Calculated properties

We ran r2SCAN on NiAs-type aluminium arsenide (#194) (-1.2% biaxial strain in the (0001) plane) and found that its lowest ω_opt(Γ) (< 0 if imaginary) is 164.8 cm-1.

We ran PET-MAD-S 1.6 (machine-learned potential) on B7P2As3Sb2 (#160) and found that its mean atomic volume is 14.3 Å³ per atom.

Measurements on unstrained SnSe (orthorhombic Pnma layered) find a band gap of 0.83 eV (295 K, near-infrared absorption spectroscopy). We ran HSE06 on rock-salt tin(II) selenide (#225) (-4.5% uniaxial strain along [111]) and found that its theoretical E_gap is 0.00 eV.

When TaFeIr2 (I-4m2) is calculated with HSE06 (remark: not the ground state), the DOS near E_F (about ±0.2 eV) is 0.265 states/eV per atom, the spin polarisation of the electronic states near the Fermi level is -12.80 % and the maximum site-projected spin moment is 3.423 μ_B.

When CaAlF6 (#225) (-0.75% uniaxial strain along [111]) is calculated with LDA, the mean atomic volume is 15.6 Å³ per atom.

When NiAs-type SnCu (P63/mmc) is calculated with TPSS, the ΔE_f is -0.03 eV per atom.

When Ba2LaSbO6 (#148) is calculated with DD-PBE0, the theoretical direct gap E_g,dir is 6.673 eV.

We ran HSE06 on Mg3Zn2O5 (#12) (remark: without LO-TO splitting) and found that its highest optical phonon frequency at Γ is 578 cm-1.

When IrRhAgGa (#216) is calculated with PET-OMAD-S (machine-learned potential), the mean atomic volume is 14.4 Å³ per atom.

When Mg3ZnO4 (Pm-3m) (-3% uniaxial strain along [111]) is calculated with GW (G0W0 from r2SCAN), the theoretical E_gap is 5.01 eV.

We ran optPBE-vdW on LiSc2TaO6 (R3) and found that its theoretical direct gap E_g,dir is 4.181 eV.

When KNaO (P4/nmm) is calculated with GW (G0W0 from HSE06), the theoretical E_gap is 4.82 eV.